Y3AlN4 (P3m1), on the lattice of In3AlN4 by PBEsol -> ⟨dNN⟩ 2.033 Å, average distance from the Y site to its 4 nearest neighbors 2.146 Å
zinc-blende ZnS (F-43m, #216), +0.5% uniaxial strain parallel to [110] by Stillinger-Weber (force field) -> mean atomic volume 19.8 Å3/atom [experiment: unstrained ZnS (F-43m): volume 19.78 Å³/atom (diffraction)]
cubic KBH4 (F-43m), +1% uniaxial strain along [110] by PBE -> directional harmonic mean hole mass ⟨1/mh*⟩⁻¹ 1.658 m₀, E_strained − E_unstrained 0.014 meV per atom, applied uniaxial stress (σ > 0 for tension) 0.199 GPa
NiPt (R-3m, #166) by PW91 -> calculated Eg 0.00 eV [experiment: Pt0.5Ni0.5 (alloy, disordered fcc, Fm-3m): band gap 0 eV (a metal, no gap)]
Ca7La (P-6m2, #187) by PBEsol -> mean atomic volume 39.7 Å3/atom
B2 ruthenium monoaluminide (Pm-3m, #221), -4.5% uniaxial strain parallel to [001] by PBE -> average DOS within approximately ±0.2 eV of the Fermi level 0.758 states/eV per atom, average Fermi velocity 5.678 10⁵ m/s, E_strained − E_unstrained 21.38 meV per atom, applied uniaxial stress (σ > 0 for tension) -11.74 GPa
GeSSe (C2, #5) by HSE03 -> calculated Eg 2.15 eV
PbSe (lead(II) selenide) (F-43m, #216) by PBEsol -> calculated Eg 0.47 eV [experiment: PbSe (halite, Fm-3m): band gap 0.26 eV (298 K)]
K2As2SnS6 (P-3, #147), lattice fixed to that of Tl2As2SnS6 by PBE (remark: without LO-TO splitting) -> ω_max(Γ) 384 cm-1
BiGaO3 (P63/mmc, #194) by LDA (VWN) -> directional harmonic mean hole mass ⟨1/mh*⟩⁻¹ 1.264 m₀
cooperite (platinum monosulfide), +1.5% equibiaxial strain in (100) by MACE-MPA-0 (machine-learned potential) -> E_strained − E_unstrained 6.255 meV per atom, mean biaxial stress (tension positive) 3.443 GPa
HfNb3S8 (C2/m, #12) by PBE+D3(BJ) -> mean atomic volume 19.0 Å3/atom
ordered Sn0.5Si0.5O2 (Cmmm, #65), +0.8% equibiaxial strain in (100) by r2SCAN+D3(BJ) -> direction-averaged optical dielectric constant 3.918
ordered Cd0.5Zn0.5S0.5Se0.5 (Pmm2, #25), +1% equibiaxial strain in (010) by PBE -> mean atomic volume 25.0 Å3/atom
LaLuO3 (lanthanum lutetium oxide) (C2/m, #12), -0.75% uniaxial strain parallel to [010] by PBE+D3 -> calculated Eg^dir 3.986 eV [experiment: LaLuO3 (Pnma): optical gap 5.6 eV (at an unstated temperature, on a single crystal)]
Na3Cl2Br (Immm) by PET-OMat-S+D3(BJ) (machine-learned potential) -> lowest zone-centre optic mode frequency (negative when imaginary) 85.17 cm-1
MnBiS2Cl (C2/m, #12), (001) in-plane biaxial strain of +3%, no out-of-plane cell relaxation by SCAN -> magnetic moment 1.00 μB per atom
Hf2MoVO8 (Cmm2, #35) by MACE-MPA-0 (machine-learned potential) (remark: without LO-TO splitting) -> ω_max(Γ) 725 cm-1
ordered PbS0.5Se0.5, two-dimensional crystal, in-plane εxx = εyy = +0.5% by r2SCAN -> VBM depth below vacuum 4.47 eV
FeB-type manganese monoboride (Pnma, #62) by PBEsol -> average DOS within approximately ±0.2 eV of the Fermi level 0.605 states/eV per atom, spin polarization ratio near the Fermi energy 29.24 %, maximum local spin moment 1.783 Bohr magnetons
chalcopyrite CuBS2, +2.4% equibiaxial strain in (001) by LDA -> directional harmonic mean hole mass ⟨1/mh*⟩⁻¹ 0.617 m₀
arsenolite (diarsenic trioxide) (Fd-3m, #227) by r2SCAN+D3(BJ) -> incompressibility 14 GPa [experiment: bulk modulus 10.78 GPa (high-pressure XRD)]
HfZr2N3 (C2/m), -2% uniaxial strain along [001] by r2SCAN -> maximum distance from Zr to its first-shell neighbors 2.332 Å, mean transverse normal strain 0.553 %
Hf5ZrN6 (P-6m2, #187), (0001) in-plane biaxial strain of -3%, no out-of-plane cell relaxation by PET-MAD-S 1.6 (machine-learned potential) -> E_strained − E_unstrained 39.25 meV per atom, mean biaxial stress (tension positive) -20.12 GPa